Calculated properties

| Compound | Space group | Case | Functional | Remark | Result | measured |
|---|---|---|---|---|---|---|
| Sr<sub>2</sub>SnTiO<sub>6</sub> | I4/m | - | DFT (PBE) | - | static relative permittivity 35 | - |
| Sc<sub>3</sub>Al | P6<sub>3</sub>/mmc | - | MS2 | - | average DOS within approximately ±0.2 eV of the Fermi level 1.457 states/eV per atom | - |
| ordered GaP<sub>0.5</sub>As<sub>0.5</sub> | P3m1 | +4.5% biaxial strain in the (0001) plane | HSE06@PBE | - | computed electronic band gap 0.9 eV | unstrained GaP0.5As0.5 (alloy, F-43m): band gap 2.05 eV |
| Ge<sub>2</sub>MoCrTe<sub>6</sub> | - | sheet, +0.5% uniaxial strain in its plane, at right angles to a shortest lattice vector | DFT (PBE) | - | average nearest-neighbour interatomic distance 2.623 Å; geometric thickness (center to center of the outermost atoms) 3.474 Å; smallest first-neighbour distance of chromium 2.783 Å; longest center-to-vertex distance in the Cr coordination polyhedron 2.787 Å; in-plane strain perpendicular to the loading direction -0.118 % | - |
| hexagonal lanthanum bromide | P6<sub>3</sub>/m | +1.2% biaxial strain in the (0001) plane | hybrid DFT (HSE06) | - | computed minimum direct energy gap 4.506 eV | unstrained LaBr3 (P63/m): band gap 5.9 eV |
| Pb4Sb2O | I4/mmm | - | MACE-MPA-0 (machine-learned potential) | - | volume 29 Å^3/atom | - |
| Sn<sub>3</sub>PtS<sub>8</sub> | P-3m1 | on the lattice of Sn3PtSe8 | rVV10 | - | bulk modulus B 11 GPa | - |
| cobalt | I4/mmm | - | DFT (PBEsol) | - | average DOS within approximately ±0.2 eV of the Fermi level 1.280 states/eV per atom; average electron speed at the Fermi level 3.501 10⁵ m/s; spin polarization ratio near the Fermi energy -78.31 %; maximum site-projected spin moment 1.773 μ_B | Co (P63/mmc): ordered moment 1.71 μB (powder, for Co) |
| ordered In<sub>0.5</sub>Ga<sub>0.5</sub>P<sub>0.5</sub>As<sub>0.5</sub> | Pmn2<sub>1</sub> | +2% biaxial strain in the (001) plane | PET-MAD-S 1.6+D3(BJ) (machine-learned potential) | - | volume 24 Å^3/atom | - |
| HfSnSi<sub>2</sub>O<sub>8</sub> | I-4m2 | +2% biaxial strain in the (110) plane | DFT (PBEsol) | - | length of lattice vector a 6.531 Å; lattice constant c 6.125 Å; ρ 6.125 g/cm³; average nearest-neighbour interatomic distance 1.718 Å; smallest first-neighbour distance of hafnium 2.093 Å; longest center-to-vertex distance in the Hf coordination polyhedron 2.273 Å | - |
| WRe<sub>2</sub>SnTe<sub>8</sub> | Pm | - | PBE+D3(BJ) | - | volume 25 Å^3/atom | - |
| GaB<sub>5</sub>N<sub>3</sub>Sb<sub>3</sub> | P-6m2 | - | rev-vdW-DF2 | - | volume 15 Å^3/atom | - |
| ordered Hf<sub>0.5</sub>Zr<sub>0.5</sub>TaSi<sub>2</sub> | Pmm2 | - | rev-vdW-DF2 | doubtful: it includes the strain energy of another functional's geometry | ΔH<sub>f</sub> -0.3 eV atom⁻¹ | - |
| ordered Cs<sub>1.5</sub>Rb<sub>1.5</sub>OBr | Fmmm | -1.5% biaxial strain in the (001) plane | DFT (PBE) | - | longest center-to-vertex distance in the Br coordination polyhedron 4.100 Å; out-of-plane strain ε<sub>⊥</sub> for the (001) orientation 0.686 % | - |
| trinickel diselenide | R32 | on the lattice of Ni3S2 | DFT (PBE) | - | average DOS within approximately ±0.2 eV of the Fermi level 0.368 states/eV per atom; Drude plasma energy ħω_p averaged over directions 3.529 eV; Drude plasma frequency for light polarized in the basal plane 3.520 eV; intraband plasma energy for polarisation parallel to the c axis 3.548 eV; (ρλ)_avg over directions 17.29 10⁻¹⁶ Ω m²; (ρλ)_ab 17.44 10⁻¹⁶ Ω m² | - |
| MnNi | Amm2 | +1% uniaxial strain along [010] | optB88-vdW | - | maximum site-projected spin moment 2.358 μ_B; energy difference ΔE with respect to the unstrained lattice 0.476 meV atom⁻¹; uniaxial stress (+ tensile, − compressive) 1.204 GPa | - |
| 19H-silicon carbide | - | +2.25% biaxial strain in the (11-20) plane, other dimensions held | DFT (PBEsol) | - | electron effective mass 0.41 mₑ | unstrained SiC (alpha, wurtzite, P63mc): electron mass 0.6 m_e (300 K) |
| GaAlP2 | P-4m2 | - | DFT (PBE) | - | elastic modulus C<sub>33</sub> 124.6 GPa; elastic modulus C<sub>44</sub> 62.21 GPa; polycrystalline Poisson's ratio ν (Hill average) 0.244; calculated Vickers hardness (empirical relation) 7.401 GPa; longitudinal acoustic velocity (polycrystalline average) 6.775 km s⁻¹; v<sub>t</sub> (polycrystal) 3.941 km s⁻¹ | - |
| Mg2ZnO3 | P-3m1 | +2.4% biaxial strain in the (0001) plane | PET-OMAD-S+D3(BJ) (machine-learned potential) | - | volume 10 Å^3/atom | - |
| fluorite-type tin dioxide | - | - | WC | - | volume 11 Å^3/atom | SnO2 (P42/mnm): volume 11.91 Å³/atom (diffraction) |
| ZrTaNb2N4 | P3m1 | - | DFT (PBEsol) | - | volume 11 Å^3/atom | - |
| TaPO | C2/m | - | DFT (PBEsol) | - | ΔH<sub>f</sub> -1.3 eV atom⁻¹ | - |
| ordered Hf<sub>0.8</sub>Ti<sub>0.2</sub>Si | Immm | - | PET-OMat-S (machine-learned potential) | - | frequency of the lowest Γ-point optical mode (negative values denote imaginary frequencies) 17.48 1/cm | - |
| AsSbSeTe<sub>2</sub> | - | sheet | optB88-vdW | - | electron affinity 4.4 eV | - |
| Ga3Al3As5Sb | P3m1 | -1.5% biaxial strain in the (10-10) plane | DFT (PBE) | - | lattice constant c 19.89 Å; ρ 4.492 g/cm³; average nearest-neighbour interatomic distance 2.476 Å; smallest first-neighbour distance of gallium 2.472 Å; longest center-to-vertex distance in the Ga coordination polyhedron 2.646 Å; out-of-plane strain ε<sub>⊥</sub> for the (10-10) orientation 0.950 % | - |
| cobalt titanate | R-3 | - | PBE+U | - | maximum site-projected spin moment 2.710 μ_B | ordered moment 3.08 μB (for Co, at 1.5 K, by neutron diffraction, on a powder) |
| ZrHf<sub>2</sub>N<sub>4</sub> | R3m | - | DFT (PBEsol) | - | frequency of the lowest Γ-point optical mode (negative values denote imaginary frequencies) 64.48 1/cm | - |
| rock-salt iron(II) oxide | - | +1% biaxial strain in the (001) plane, other dimensions held | DFT (PBEsol) | - | average nearest-neighbour interatomic distance 2.124 Å; smallest first-neighbour distance of oxygen 2.124 Å; longest center-to-vertex distance in the O coordination polyhedron 2.146 Å | - |
| TiSe | P63/mmc | +1.2% biaxial strain in the (0001) plane | SevenNet-l3i5 (machine-learned potential) | - | frequency of the lowest Γ-point optical mode (negative values denote imaginary frequencies) 152.3 1/cm | - |
| PtFe | Pm-3m | - | PET-OMat-S (machine-learned potential) | not the ground state | elastic modulus C<sub>11</sub> 72.15 GPa; elastic modulus C<sub>12</sub> 236.0 GPa; elastic modulus C<sub>44</sub> 98.32 GPa | - |
| SnPtS3Se | P3m1 | -2.4% biaxial strain in the (0001) plane, other dimensions held | PBE+D3(BJ) | without LO-TO splitting | top zone-centre optical mode 344 1/cm | - |
| In<sub>5</sub>Sn<sub>7</sub> | I4mm | - | DFT (PBE) | - | ΔH<sub>f</sub> 0.1 eV atom⁻¹ | - |